Calculated properties

We ran PBEsol+DMFT on BaPd2Sn2 (space group C2/m, No. 12) and found that its largest lasting moment of a d shell in the paramagnet is 0.017 μB, its largest instantaneous moment of a d shell is 0.632 μB and its mass enhancement of the quasiparticles is 1.006.
When ZrGeO4 (zirconium germanate) (space group I41/a, No. 88) (under biaxial strain of +1.5% in the (001) plane) is calculated with rigid-ion Morse (force field), the energy relative to the unstrained cell is 8.573 meV/atom and the mean in-plane stress, positive in tension is 8.429 GPa.
We ran SCAN on In2GaAsBi2 (space group Cm) and found that its density of states within about 0.2 eV of the Fermi level is 0.383 states/eV per atom.
When RuIr3 (space group I4/mmm, No. 139) is calculated with optPBE-vdW, the density of states within about 0.2 eV of the Fermi level is 0.983 states/eV per atom and the mean Fermi velocity is 6.031 10⁵ m/s.
We ran r2SCAN on GaWCN (space group P3m1, No. 156) (lattice fixed to that of AlWCN) and found that its resistivity times mean free path, ρλ (in the basal plane) is 20.89 10⁻¹⁶ Ω m² and its resistivity times mean free path, ρλ (along c) is 23.43 10⁻¹⁶ Ω m².
When VClBr3 (space group Pmn21, No. 31) (P = 1 GPa) is calculated with LDA+U, the density of states within about 0.2 eV of the Fermi level is 0.808 states/eV per atom, the spin polarisation near the Fermi level is 100 % and the largest spin moment on one atom is 1.253 μB.
When Al2SeSCl2 (space group P-1, No. 2) is calculated with HSE06+D3 (remark: without LO-TO splitting), the top optical phonon is 577 cm⁻¹.
When Rb2Sc2F4Br3Cl (space group I4mm) is calculated with PBEsol, the hole mass (harmonic mean over directions) is 1.430 m_e, the shear modulus (Hill average) is 22.49 GPa, the Young's modulus (Hill average) is 57.29 GPa, the highest zone-centre vibration of the computed cell is 554.2 cm⁻¹, the energy of mixing from RbScF2Cl2 and RbScF2Br2 in the P4/mmm structure is 2.002 meV/atom and the Poisson's ratio (Hill average) is 0.274.
We ran HSE06 on CaLaRu2Sn2 (space group P4mm) and found that its energy of formation is -0.58 eV per atom.
We ran r2SCAN on NiTeSe (space group Pmn21, No. 31) and found that its density of states within about 0.2 eV of the Fermi level is 0.544 states/eV per atom, its Drude plasma energy (mean over directions) is 3.818 eV and its resistivity times mean free path, ρλ (mean over directions) is 16.92 10⁻¹⁶ Ω m².
We ran PET-MAD-S 1.6 (machine-learned potential) on BeSe (beryllium selenide) (space group P42/mnm, No. 136) (+2% uniaxial strain parallel to [001]) and found that its volume is 18.2 Å³ per atom.
We ran PET-OMat-S+D3(BJ) (machine-learned potential) on orthorhombic antimony triselenide (space group Pnma, No. 62) ((100)-plane biaxial strain: -3%, cell clamped out of plane) (remark: without LO-TO splitting) and found that its top optical phonon is 213 cm⁻¹. Experimentally, Sb2Se3 (Pnma) has a highest zone-centre phonon of 213 cm⁻¹ (at 300 K, by Raman spectroscopy, on a single crystal).